ordered Zr₀.₂₅Ti₀.₇₅N(010) slab (No. 12), 6.1 Å film | r2SCAN+D3(BJ) | density of states within about 0.2 eV of the Fermi level: 0.476 states/eV per atom
NaAs(100) slab (No. 19), 14.8 Å film | HSE03 (remark: doubtful: the step to a band edge, which was taken from another method's bands, may not hold here) | ionization energy: 3.83 eV
ordered MgSn₀.₅Si₀.₅N₂ (No. 82), neutral Mg-on-Sn antisite (Mg_Sn), 32-atom cell | DFT (PBEsol) | net spin moment of the cell: 2.001 μB | largest spin moment on one atom: 0.216 μB
MgTiN2 (Pnma), V substituting for Ti, 12.5% V | DFT (r2SCAN) | net spin moment of the cell: 1 μB | largest spin moment on one atom: 0.855 μB
GaAs (No. 156), neutral Ga-on-As antisite (Ga_As), 36-atom cell, Ga-rich | DFT (PBE) (remark: doubtful) | defect formation energy: 1.14 eV
Ti2AsPCl2 (Pm) | PBE+D3(BJ) | mean spacing of the layers: 5.855 Å
Ti3Cr3C2N4 (P3m1) | BLYP (remark: doubtful) | density of states within about 0.4 eV of the Fermi level: 0.541 states/eV per atom | spin polarisation near the Fermi level: 27.15 % | largest spin moment on one atom: 2.043 μB
2H delafossite CuInO₂(112̄0) slab, 8.4 Å film | r2SCAN+D4 | electron affinity: 4.23 eV
ScSbSeTe₂ (No. 160), two-dimensional crystal, 3 layers | r2SCAN+D3(BJ) | mean distance to the nearest neighbour: 2.850 Å | height between the outermost atoms: 27.02 Å | mean spacing of the layers: 10.03 Å
LaAlSi (No. 109), neutral La monovacancy (V_La), 30-atom cell | DFT (PBE) | mean outward shift of the defect site's first shell of neighbours: -0.114 Å | largest shift of a host atom: 0.370 Å
InP | DFT (PBE) | volume: 26.4 Å³/atom; vs experiment: volume 25.27 Å³/atom (diffraction)
WAlN₂(112̄0) slab (No. 156), 4.5 Å film | DFT (PBE) | work function: 3.41 eV
ordered NaBr₀.₇₅Cl₀.₂₅ (No. 221) | DFT (PBEsol) | density: 3.054 g/cm³ | mean distance to the nearest neighbour: 2.922 Å | lattice constant a: 5.844 Å | mean distance from Br to its 6 nearest neighbours: 2.922 Å | mean distance from Cl to its 6 nearest neighbours: 2.922 Å
ZnTe(110) slab, 10.7 Å film | DFT (PBEsol) | electron affinity: 3.42 eV; vs experiment: ZnTe (F-43m): electron affinity 3.5 eV (approximate value)
K₂MgMnF₆(110) slab (No. 12), 12.4 Å film | DFT (PBE) | calculated band gap: 2.20 eV
Sn₃Si₈Ge (No. 157) | DFT (r2SCAN) | energy of formation: 0.15 eV/atom
Cs₃BrI₂ (No. 65) | MACE-MPA-0+D3(BJ) (machine-learned potential) | volume: 44.9 Å³/atom
ordered Sn₀.₅Si₀.₂₅Ge₀.₂₅O₂ (No. 47) | SCAN (remark: doubtful: the cell and its end members may not have kept one structure) | energy of mixing from SnGeO4 and SnSiO4 in the Pmmm structure: -1.951 meV/atom
NaBaBi (P-62m), (10-10) surface, 7.4 Å film | DFT (PBEsol) | ionization energy: 2.88 eV
Ga₅Sb₄Bi(112̄0) slab (No. 160), 6.6 Å film | SevenNet-l3i5 (machine-learned potential) | surface energy: 0.34 J/m2
RbAsF₆(112̄0) slab (No. 148), 11.7 Å film | HSE03 | electron affinity: 3.97 eV
rhodplumsite (Rh₃Pb₂S₂), N-for-S substitution (N_S), 1 in 8 | DFT (r2SCAN) | substitution energy: 2.36 eV
ordered GaAs₀.₅Sb₀.₅ (No. 156), Ge-for-Sb substitution (Ge_Sb), 1 in 9 | optB86b-vdW (remark: doubtful: it includes the strain energy of another functional's geometry) | substitution energy: 0.28 eV
W3Mo2, (100) film, about 13 Å thick ({211} on the underlying cubic axes), with Ta for the outermost W | r2SCAN+rVV10 | work function: 3.90 eV
ordered Sn₀.₅Ge₀.₅Bi₂Te₄ (No. 2), two-dimensional crystal, 1 layer | HSE06@PBE | ionization energy: 5.24 eV
ordered Zn₀.₇₅Cd₀.₂₅O (No. 215) | AM05 | mean electron mass: 0.10 m_e
LiCoAs (No. 129) | DFT-LDA (remark: doubtful: it includes the strain energy of another functional's geometry) | energy of formation: -0.55 eV/atom
MgSiO₃(100) slab (No. 12), 15.5 Å film | DFT (PBE) | ionization energy: 6.48 eV
CoNiAl₂(110) slab (No. 123), 6.1 Å film | DFT-LDA | density of states within about 0.2 eV of the Fermi level: 0.651 states/eV per atom | largest spin moment on one atom: 0.000 μB
ordered Cd₀.₅Zn₀.₅O (No. 156), neutral Cd monovacancy (V_Cd) (site 3 of 3), 36-atom cell, from the pure elements | PW91 (remark: doubtful: it includes the strain energy of another functional's geometry) | defect formation energy: 4.63 eV
PtAl₂(100) slab (No. 140), 6.1 Å film | DFT (PBEsol) (remark: doubtful: it includes the strain energy of another functional's geometry) | surface energy: 1.56 J/m2
PdNiGeSi (Pmn21) | PET-OMat-S (machine-learned potential) (remark: without LO-TO splitting) | top optical phonon: 327 cm-1